Calculated properties

* B₅P₃As₂ (space group No. 44): PET-OMat-S (machine-learned potential) formation energy -0.2 eV/atom
* zinc-blende ZnS (space group F-43m), -3.6% biaxial strain in the (001) plane, other dimensions held: DFT (PBEsol) mean distance to the nearest neighbour 2.265 Å, shortest distance from Zn to its first shell of neighbours 2.265 Å, longest distance from Zn to its first shell of neighbours 2.265 Å
* CsCl-type RuSi (space group Pm-3m), -1.5% uniaxial strain along [001]: RPBE energy relative to the unstrained cell 3.866 meV/atom, uniaxial stress, positive in tension -6.537 GPa
* Pb₂TiMnO₆ (space group No. 123): PBE+U magnetic moment 0.3 μB/atom
* CuMnO₂ (space group No. 12), [010] axis strained uniaxially by -0.75%: DFT (PBE) largest spin moment on one atom 3.629 μB [experiment: CuMnO2 (C2/m): ordered moment = 3.03 μB (for Mn, roughly, at 4 K, by neutron diffraction, on a powder)]
* YSc₂InN₄ (space group No. 10), biaxial ε_∥ = +2.25%, (001) plane: DFT (PBEsol) energy relative to the unstrained cell 15.01 meV/atom, mean in-plane stress, positive in tension 8.828 GPa
* WSSe (space group No. 156): r2SCAN+rVV10 density of states within about 0.2 eV of the Fermi level 0.356 states/eV per atom, mean Fermi velocity 3.975 10⁵ m/s
* LaFePtGe2 (space group I-4m2), +3% biaxial strain in the (001) plane: DFT (PBE) magnetic moment 0.5 μB/atom
* MgGePBi (space group No. 160): PBE+D3(BJ) computed band gap 0.0 eV
* MoVTe₄ (space group No. 187): DFT (PBE) magnetic moment 0.1 μB/atom
* ordered FeGe₀.₂₅Si₀.₇₅ (space group No. 146): DFT (PBE) (remark: doubtful: it includes the strain energy of another functional's geometry) formation energy -0.3 eV/atom
* zincblende TiC (space group No. 216): GFN1-xTB (tight binding) volume 12 Å³/atom [experiment: TiC (Fm-3m): volume = 10.13 Å³/atom (diffraction)]
* ordered Sn₀.₅Ge₀.₅S₀.₅Se₀.₅ (space group No. 6): rev-vdW-DF2 formation energy -0.4 eV/atom
* Al4P2AsSb (space group R3m): GFN1-xTB (tight binding) elastic constant C44 7.04 GPa, Poisson's ratio (Hill average) 0.390, Vickers hardness (empirical estimate) 2.485 GPa, longitudinal speed of sound in a polycrystal 5.163 km/s, transverse speed of sound in a polycrystal 2.191 km/s, elastic Debye temperature 262.4 K
* ordered Hf₀.₅Zr₀.₅VS₄ (space group No. 10), treated as non-magnetic: PBE+D3(BJ) lattice constant a 5.889 Å, lattice constant b 3.377 Å, lattice constant c 11.19 Å, density 4.687 g/cm³, mean distance to the nearest neighbour 2.404 Å
* LiFePO₄ (space group No. 62), biaxial ε_∥ = +1%, (001) plane: DFT (PBEsol) volume 10 Å³/atom [experiment: unstrained LiFePO4 (Pnma): volume = 10.40 Å³/atom (293 K, diffraction)]
* ScTlSe2 (space group R-3m), -2.4% uniaxial strain along [0001]: DFT (PBE) lowest optical phonon at the zone centre (negative if imaginary) 47.37 cm⁻¹
* Sr₂RuSnO₆ (space group No. 12), [100] axis strained uniaxially by +0.5%: SevenNet-l3i5 (machine-learned potential) volume 13 Å³/atom
* Sr2TiHfO6 (space group P4/mmm): DFT (PBE) (remark: doubtful) electron effective mass 0.69 m_e
* cubic perovskite SrRuO₃, pressure: 6 GPa: DFT (PBE) (remark: not the ground state) density of states within about 0.2 eV of the Fermi level 0.434 states/eV per atom, spin polarisation near the Fermi level -4.50 %, largest spin moment on one atom 1.018 μB [experiment: SrRuO3 (Pnma): ordered moment = 1.4 μB (for Ru, at a low temperature, by neutron diffraction, on a powder)]
* IrCoNi₂Si₄ (space group No. 6), at the lattice parameters of IrPtNi₂Si₄: DFT (PBE) computed band gap 0.0 eV
* PtAgCu₂ (space group No. 166): DFT (PBEsol) formation energy 0.0 eV/atom
* SnSSe, nanosheet, at the lattice parameters of WSSe: hybrid DFT (HSE06) computed band gap 0.0 eV
* ordered InSb₀.₂₅As₀.₇₅ (space group No. 156): PBEsol0 computed band gap 0.7 eV